{"compound": "TiO(SO4)", "space_group": "No. 63", "experiment": "TiO(SO4) (Pnma): volume 12.95 Å³/atom (298 K, diffraction)", "method": "r2SCAN+D4", "volume [Å³/atom]": 13.8}
{"compound": "AgSbI4", "space_group": "No. 12", "method": "HSE06+D3", "volume [Å³/atom]": 34.6}
{"compound": "BaNi2P2", "space_group": "No. 139", "method": "a calculation of the electrons' pair interaction (RPA screening on LDA's bands, with Morel-Anderson retardation)", "Coulomb repulsion μ* for phonons of 25 meV": 0.11}
{"compound": "HfZr3OCl4", "space_group": "No. 160", "method": "r2SCAN+rVV10", "volume [Å³/atom]": 21.0}
{"compound": "VCr2AlC2", "space_group": "No. 194", "method": "time-dependent LDA", "main peak of electron energy loss by TDDFT [eV]": 24.4}
{"compound": "SiSe2", "space_group": "No. 14", "method": "r2SCAN+rVV10, averaged at 300 K", "mean hole mass [mₑ]": 1.55}
{"compound": "NiTa2S5", "space_group": "Cmcm", "method": "r2SCAN+rVV10", "volume [Å³/atom]": 19.7}
{"compound": "Sn2SeBr2", "space_group": "P21/m", "method": "r2SCAN+rVV10", "remark": "without LO-TO splitting", "highest zone-center phonon frequency [cm-1]": 179}
{"compound": "Ba2LuBiO6", "space_group": "No. 148", "method": "r²SCAN", "net magnetic moment [μB/atom]": 0.00}
{"compound": "V2O5", "space_group": "No. 12", "system": "temperature: 300", "method": "r2SCAN+rVV10", "lattice thermal conductivity in its worst direction at 300 K by the Boltzmann equation in r2SCAN [W/(m K)]": 0.86, "ratio of the lattice thermal conductivity in r2SCAN with dispersion forces at 300 K in the best direction to that in the worst": 8.3, "mean lattice thermal conductivity with one isotope of each element at 300 K by the Boltzmann equation in r2SCAN [W/(m K)]": 4.39, "share of the heat-carrying phonons' scattering that is by four-phonon collisions at 300 K by the Boltzmann equation in r2SCAN [%]": 19, "free path beyond which half of the heat is carried at 300 K by the Boltzmann equation in r2SCAN [nm]": 13.9}
{"compound": "CsHoS2", "space_group": "P63/mmc", "method": "r2SCAN+rVV10", "volume [Å³/atom]": 28.2}
{"compound": "M-Nb2O5", "space_group": "No. 139", "experiment": "density 4.4 g/cm³ (M, X-ray density); Nb2O5 (phase not stated): cohesive energy 6.79 eV per atom", "method": "r²SCAN", "density [g/cm³]": 4.44, "energy above competing phases [meV/atom]": 16, "cohesive energy [eV/atom]": 6.74}